Computed values

Formula	Space group	Case	Functional	Result	experimental value
Sc(OH)2Br	Pna21	-	r2SCAN+rVV10	cell volume per atom 13.4 Å3/atom	-
niobium telluride NbTe₂	P3̄m1	-	r2SCAN+D4	maximum on-site magnetic moment 0.65 μB; spontaneous magnetization 0.00 T; spin polarization ratio at the Fermi energy (absolute value) 0.0 %; ferromagnetic stabilization energy relative to the lowest competing magnetic order 0.0 meV per magnetic atom	-
Al1 Br1 Se1	Pca2₁	-	r2SCAN	electronic contribution to the dielectric constant from r2SCAN 4.10	-
Co1 Na1 O6 Si2	P4₃2₁2	-	r2SCAN	magnetic moment 0.00 μB per atom	-
Ni2(AsO4)F	I41/amd	-	r2SCAN+U	crystallographic density Dx 4.79 g/cm³	-
cesium copper nickel oxide Cs₄CuNi₃O₈	Amm2	-	r2SCAN	calculated electronic band gap 0.69 eV	-
Cl5 H4 K1	P4/nbm	-	r2SCAN+rVV10	magnetic moment 0.00 μB per atom	-
Cs5 F5 O2	C2/m	-	HSE06+D3	calculated smallest valence-to-conduction band separation at the same k-point 3.70 eV; crystallographic density Dx 4.15 g/cm³; E_hull (compound itself excluded from the hull) 55 meV/atom	-
mercury fluoride Hg₇F₁₂	P4/mmm	-	r2SCAN	E_form -1.54 eV per atom	-
β-BaZrF₆	-	-	PBEsol	magnetic moment 0.00 μB per atom	-
sodium beryllium fluoride Na₂BeF₄	Fd3̄m	-	r2SCAN	magnetic moment 0.00 μB per atom	-
Sr2BN2(N3)	R-3m	-	DD-RSH-CAM with spin-orbit coupling	calculated electronic band gap 4.84 eV	-
Br3 Cl1 Cu3 Li1	R3m	-	r2SCAN+rVV10	magnetic moment 0.00 μB per atom	-
La1 N1 Te1 Zn1	Pna2₁	-	r2SCAN	crystallographic density Dx 5.95 g/cm³; E_hull (compound itself excluded from the hull) 27 meV/atom; cohesive energy of the solid 4.24 eV per atom	-
Br1 Cl2 Pb1 Tl1	Cmcm	-	DD-RSH-CAM with spin-orbit coupling	calculated DD-RSH-CAM Eg(min. direct) − Eg(fundamental) 0.30 eV	-
B1 O4 Ta1	I4₁/a	-	r2SCAN+rVV10	crystallographic density Dx 8.76 g/cm³; E_hull (compound itself excluded from the hull) 194 meV/atom; cohesive energy of the solid 7.14 eV per atom	B1 O4 Ta1 (behierite, I41/amd): density = 7.86 g/cm³
Fe3 O14 Te3	P1	-	r2SCAN+U	calculated smallest valence-to-conduction band separation at the same k-point 0.46 eV	-
intermetallic Co₃Ni₂Pt	C2/m	double counting: fixed, kelvin: 600	PBEsol+DMFT at 600 K with a fixed double counting, paramagnetic	paramagnetic DMFT band gap 0.0 eV; mass enhancement m*/m from DFT+DMFT 2.3; DMFT Sommerfeld coefficient Cel/T per formula unit 101.3 mJ/(mol K²); maximum persistent local magnetic moment along one axis in the paramagnetic state (DMFT) 1.1 μB; largest single-axis instantaneous local moment from dynamical mean-field theory 1.71 μB	-
intermetallic Gd₅Ag₂Au₈In₅	I4/mmm	-	r2SCAN	magnetic moment 1.08 μB per atom	-
BiAs3Te6	R-3m	-	r2SCAN+rVV10	crystallographic density Dx 6.70 g/cm³; E_hull (compound itself excluded from the hull) 30 meV/atom; cohesive energy of the solid 2.72 eV per atom	-
TlOCl	Pmmn	-	vdW-DF3-opt2	energy per unit area required to peel a layer from the bulk 13.0 meV/Å²	-
Ge1 Pt1 S1	R3	-	r2SCAN	E_form -0.67 eV per atom	-
F6 Li1 Sb1	R3̄	-	HSE06	magnetic moment 0.00 μB per atom	-
lithium silver iron telluride LiAgFe₂Te₄	Pm	-	r2SCAN	crystallographic density Dx 5.20 g/cm³; E_hull (compound itself excluded from the hull) 48 meV/atom; cohesive energy of the solid 3.12 eV per atom	-
lanthanum copper cobalt oxide La₂CuCoO₆	R3̄	-	r2SCAN	rigidity modulus 82 GPa; Young's modulus (Y) 213 GPa	-
B1 P3 W5	P6₃/mcm	-	PBE	calculated electronic band gap 0.00 eV	-
stillwellite-type SrBPO₅	-	-	r2SCAN	calculated electronic band gap 6.28 eV	-
CaV2O4	Fddd	-	r2SCAN+U	maximum on-site magnetic moment 1.55 μB; spontaneous magnetization 0.00 T; ferromagnetic stabilization energy relative to the lowest competing magnetic order -2 meV per magnetic atom	CaV2O4 (low-temperature monoclinic distorted CaFe2O4 type, P21/c): ordered moment = 1.3 μB (single crystal, for V, 4.2 K, zero-field 51V NMR)
calcium yttrium indium sulfide Ca₂YInS₄	C2/m	-	HSEsol	calculated electronic band gap 1.24 eV	-
potassium nickel oxide K₅Ni₂O₆	Cm	-	r2SCAN	magnetic moment 0.00 μB per atom	-
silver ruthenium fluoride AgRuF₆	R3̄	-	r2SCAN+rVV10	cell volume per atom 13.9 Å3/atom	-
hafnium zirconium nitride Hf₃Zr₃N₈	R3̄m	-	r2SCAN+rVV10	crystallographic density Dx 8.19 g/cm³; E_hull (compound itself excluded from the hull) 57 meV/atom; cohesive energy of the solid 7.31 eV per atom	-